Calculated properties

DFT-PBEsol run on rutile VO2 [P42/mnm], +0.5% biaxial strain in the (001) plane (remark: doubtful) finished: V/N = 9.6 Å³ per atom [observed: unstrained VO2 (P42/mnm): volume = 9.77 Å³/atom (diffraction)]
MACE-MPA-0 (machine-learned potential) run on NbTaN2 [Pmm2, #25] finished: lowest ω_opt(Γ) (< 0 if imaginary) = 157.7 cm⁻¹
GFN1-xTB (tight binding) run on Ga5In3N8 [Pm, #6] finished: ΘD (elastic) = 363.3 K
DFT-PBE run on AlScGa4N6 [Cm, #8], uniaxial [001] strain of -3.6% finished: hole conductivity effective mass (directional harmonic mean) = 0.777 m0, elastic strain energy = 10.16 meV per atom, uniaxial stress σ (positive in tension) = -7.317 GPa
r2SCAN+rVV10+SOC run on BiSbSTe2 [R3m, #160] finished: V/N = 30.4 Å³ per atom
DFT-PBE run on HfSiCSn [P3m1, #156] finished: crystal density = 7.334 g/cm³, mean distance to the closest neighbouring atom = 2.289 Å, length of lattice vector a = 3.353 Å, cell parameter along the c axis = 15.69 Å, mean first-shell distance at the Hf site = 2.820 Å
PET-OMat-S (machine-learned potential) run on Au5Sb [R32, #155], (0001) plane strained biaxially by +0.8% finished: V/N = 19.2 Å³ per atom
DFT-r2SCAN run on Tl2ClI [P4/mmm] finished: bulk modulus K = 18 GPa
DFT-r2SCAN run on WLiO3 [Pm-3m, #221] finished: V/N = 11.6 Å³ per atom
MACE-MPA-0 (machine-learned potential) run on NiZrSi2 [Pmn2_1, #31] finished: bulk modulus K = 149 GPa
PET-OMat-S (machine-learned potential) run on Ni2YbSiGe [I4mm, #107] finished: G_VRH = 52.73 GPa, Young's modulus E in the Hill approximation = 139.3 GPa, C11 = 198.0 GPa, C12 = 67.07 GPa, C13 = 110.5 GPa, C33 = 208.8 GPa
DFT-r2SCAN run on TiRuBa2O6 [P4/mmm, #123] (remark: doubtful) finished: formation energy = -2.72 eV per atom
DFT-PBEsol run on MoW2Nb [Cmm2, #35], (010) plane strained biaxially by -2% finished: length of lattice vector a = 3.107 Å, lattice constant b = 4.574 Å, cell parameter along the c axis = 8.800 Å, crystal density = 14.78 g/cm³, mean distance to the closest neighbouring atom = 2.672 Å, shortest W nearest-neighbour distance = 2.653 Å
DFT-PBE run on Ru2Si [P6_3/mmc, #194] finished: V/N = 13.5 Å³ per atom
DFT-PBE run on Mg3Sr [P6_3/mmc, #194], (0001) plane strained biaxially by +0.75% finished: density of states within about 0.2 eV of the Fermi energy = 0.722 states/eV per atom, mean in-plane stress (negative in compression) = 0.254 GPa
MACE-MPA-0 (machine-learned potential) run on VTiHfN3 [I4mm, #107], (001) plane strained biaxially by -0.5% finished: elastic strain energy = 0.869 meV per atom, mean in-plane stress (negative in compression) = -2.749 GPa